Simulation summary

GeBi$_{2}$Te$_{4}$ (space group I$\bar{4}$m2) | PET-OMAD-S (machine-learned potential) | volume 32 Å³ per atom [experimental value: GeBi2Te4 (R-3m): volume = 29.61 Å³/atom (diffraction)]
AlB2-type NbB2 (space group P6/mmm), +1% uniaxial strain along [0001] | SevenNet-l3i5 (machine-learned potential) | volume 9 Å³ per atom
MgAlSe2I (space group P2/m) | DFT-PBE | formation energy -0.7 eV per atom
anti-rutile dititanium nitride, +1% biaxial strain parallel to (001) | DFT-PBE | density of states within about 0.2 eV of the Fermi level 0.502 states/eV per atom | energy relative to the unstrained cell 3.228 meV/atom | mean in-plane stress, positive in tension 4.225 GPa